Computed values

Task: estimate the HSE06 hybrid DFT result for NiPt₂CoFe₆ (space group P4mm, No. 99).
Answer: near-Fermi-level density of states (DOS, window half-width ≈ 0.4 eV) 0.359 states/eV per atom, spin polarization near the Fermi level -42.73 % and largest local magnetic moment (spin contribution) 3.474 Bohr magnetons

Q: What does SCAN+rVV10 give for Pd₄V₃ (space group Cmmm, No. 65)?
A: The near-Fermi-level density of states (DOS, window half-width ≈ 0.4 eV) is 0.850 states/eV per atom.

Task: estimate the r2SCAN+rVV10 result for Sr2Ni4Ga3Sn (space group C222).
Answer: near-Fermi-level density of states (DOS, window half-width ≈ 0.4 eV) 0.568 states/eV per atom

Task: estimate the r2SCAN meta-GGA result for a (101) slab of Ga₂MoNb₂ (space group P4/mbm, No. 127) (film thickness 9.3 Å).
Answer: surface energy 2.47 J/m^2

Q: What does DFT (PBEsol) give for the Zn_Hg defect in Mo₂Hg₂O₇ (space group P2/c, No. 13) (1 out of 8)?
A: The substitutional energy is -0.73 eV.

In the lab, SrSb2O6 (P-31m) shows a band gap of 5.0 eV (powder, optical).
Task: estimate the DFT (PBEsol) result for strontium metaantimonate (SrSb₂O₆) (space group C2/m, No. 12) (remark: doubtful: two programs disagree under PBEsol).
Answer: calculated bandgap 1.85 eV

Q: What does DFT-LDA give for a (101̄0) slab of Ni₃CoFe₂ (space group P3̄m1, No. 164) (film thickness 8.5 Å)?
A: The magnetization M is 1.46 μ_B/atom.

Q: What does DFT (PBEsol) give for SrPSe₃ (space group P2₁/c, No. 14)?
A: The heat of formation is -0.97 eV per atom.

Task: estimate the r2SCAN+SOC result for the (100) surface of Zr6B2CS3 (space group C2/m) (7.5 Å film) (remark: doubtful: it includes the strain energy of another functional's geometry).
Answer: surface energy 1.27 J/m^2

Q: What does r2SCAN meta-GGA give for a (001) thin film of AuPd₈Fe₂ (film thickness ~12 Å, plane indexed on the ordered lattice)?
A: The magnetization M is 0.85 μ_B/atom.

Q: What does DFT (PBEsol) give for the As_S defect in LaCsS₂ (space group R3̄m, No. 166) (1 out of 14)?
A: The M_tot per cell is 1 Bohr magnetons and the largest local magnetic moment (spin contribution) is 0.243 Bohr magnetons.

Task: estimate the DFT-LDA result for the Sn_In defect in AlInBeSe₄ (space group I4̄, No. 82) (1 out of 8).
Answer: calculated largest gap near EF 0.896 eV and calculated HOMO-LUMO gap 0.000 eV

Task: estimate the BLYP result for Cu₈Au₃ (space group C2/m, No. 12) (remark: doubtful: it includes the strain energy of another functional's geometry).
Answer: heat of formation 0.05 eV per atom

Task: estimate the HSE06 hybrid DFT result for a (010) film of TlCdSb (about 10 Å thick) (remark: doubtful: this k-mesh is coarse for a metal).
Answer: valence band maximum below the vacuum level 4.17 eV

Task: estimate the r2SCAN+rVV10 result for Cu substituting for Au in NiAu2In (space group P4/mmm) (1 in 16).
Answer: substitutional energy 0.07 eV

Task: estimate the DFT (PBEsol) result for Hf₆CN₂ (space group P3̄1m, No. 162).
Answer: near-Fermi-level density of states (DOS, window half-width ≈ 0.4 eV) 0.704 states/eV per atom